Simulation summary

Within rMS-RPBEl, tetragonal Sn3Te (P4/mmm) is found to have a mean atomic volume of 30 Å³/atom.
Ca2AlCrF10 (P-1) (at 3 GPa) was studied in HSE06, where its mean atomic volume equals 13 Å³/atom.
tetragonal GeSb2Se4 (I-4m2) was studied in PET-OMat-S (machine-learned potential), where its mean atomic volume equals 27 Å³/atom.
NbPt3 (Pmmn) (-0.5% biaxial strain in the (001) plane) was studied in r²SCAN, where its mean atomic volume equals 16 Å³/atom. In experiments on unstrained NbPt3 (P21/m), the volume is 15.35 Å³/atom (diffraction).
Within PET-OMat-S (machine-learned potential), trigonal WInLaO6 (P312) is found to have a mean atomic volume of 15 Å³/atom.
Within vdW-DF-cx, NaK3ZrSe2S2 (Cmm2) is found to have a mean atomic volume of 51 Å³/atom.
rhombohedral SnPbO3 (R3c) was studied in GGA-PBEsol (remark: doubtful), where its mean atomic volume equals 14 Å³/atom. Experimentally, SnPbO3 (Fd-3m) has a volume of 15.39 Å³/atom (diffraction).
Within r²SCAN, Ti4InN2S (P-6m2) (+2.4% biaxial strain in the (11-20) plane) is found to have a mean atomic volume of 14 Å³/atom.
Within GGA-PBEsol, Pb3Hg5S7Se (P3m1) is found to have a mean atomic volume of 29 Å³/atom.
Within GGA-PBEsol, monoclinic Nb2V9 (C2/m) (at 12 GPa) is found to have a mean atomic volume of 13 Å³/atom.
Within r²SCAN, hexagonal In2Gd (P6/mmm) is found to have a mean atomic volume of 26 Å³/atom.
Within PBEsol+U, hexagonal LuF3 (P63/m) is found to have a mean atomic volume of 13 Å³/atom.
Within r²SCAN, tetragonal LuY4P5 (I4/m) is found to have a mean atomic volume of 23 Å³/atom.
Ti5Ga3 (Cmmm) was studied in HSE06, where its mean atomic volume equals 16 Å³/atom. Measurements on Ti5Ga3 (P63/mcm) find a volume of 16.55 Å³/atom (diffraction).
Within PET-OMat-S (machine-learned potential), tetragonal TaAs (I41md) is found to have a mean atomic volume of 18 Å³/atom.
trigonal ZnCd5Se3Te3 (P3m1) was studied in r²SCAN, where its mean atomic volume equals 31 Å³/atom.